First-principles data

monoclinic LaAsTe [P2₁/m] by r2SCAN+D4 → mean atomic volume 28.9 Å3/atom [experimental value: LaAsTe (Pnma): volume = 28.05 Å³/atom (153 K, diffraction)]
orthorhombic Na₂Ca₃AuSb₃ [Amm2] by hybrid DFT (HSE06) → calculated band-gap energy 0.69 eV
orthorhombic SrCdC₄ [Fmmm], wavelength: 450, thickness: 10 by r2SCAN, for the best-conducting or the mean polarisation (remark: above a zero of ε1 at 3.66 eV that is too damped to count) → E_pl of the lowest plasmon mode (best-conducting or average polarization) 7.07 eV
triclinic NbSe₂Br₂ [P1̄] by r2SCAN+rVV10, averaged at 300 K → average effective mass of holes 2.20 m₀
cubic Cu₃N by DFT (r2SCAN) → volumetric mass density 6.26 g/cm3, formation energy with respect to competing phases 242 meV/atom, cohesive energy 3.88 eV per atom [experimental value: density = 6.12 g/cm³ (cubic, calculated density)]
WSBr4 [I4] by r2SCAN+rVV10 → formation energy per atom -0.55 eV per atom
tetragonal Br₂O [I4₁/amd] by r2SCAN+rVV10 → mean atomic volume 23.3 Å3/atom
monoclinic LiAsTe₂ [C2/c] by r2SCAN+rVV10 → mean atomic volume 26.5 Å3/atom
orthorhombic ordered Hf₀.₇₅Zr₀.₂₅H [Cmmm] by DFT (r2SCAN) → calculated band-gap energy 0.00 eV
tetragonal HfGeSe [P4/nmm] by DFT (r2SCAN) → volumetric mass density 9.70 g/cm3, formation energy with respect to competing phases -28 meV/atom, cohesive energy 5.30 eV per atom, DOS at E_F 0.11 per eV per atom [experimental value: density = 9.8 g/cm³ (tetragonal, X-ray density from lattice parameters)]
monoclinic Hf₂SeBr₅ [Cm] by rev-vdW-DF2 → volumetric mass density 6.00 g/cm3, formation energy with respect to competing phases 67 meV/atom, DOS at E_F 0.21 per eV per atom
cubic Li₆BeO₄ [P4̄3m] by DFT (r2SCAN) → net magnetic moment μ 0.00 μ_B/atom
tetragonal Li₂CaP₂ [I4/mmm] by DFT (r2SCAN) → formation energy per atom -0.95 eV per atom
rhombohedral MgSiF₆ [R3̄] by hybrid DFT (HSE06) → calculated minimum direct band gap 10.61 eV
In3PO4 [P1] by r2SCAN with independent particles and G0W0's gap → IPA optical dielectric constant 8.67
monoclinic Li₃CuMnO₅ [C2/m] by r2SCAN+U → volumetric mass density 4.27 g/cm3, formation energy with respect to competing phases 65 meV/atom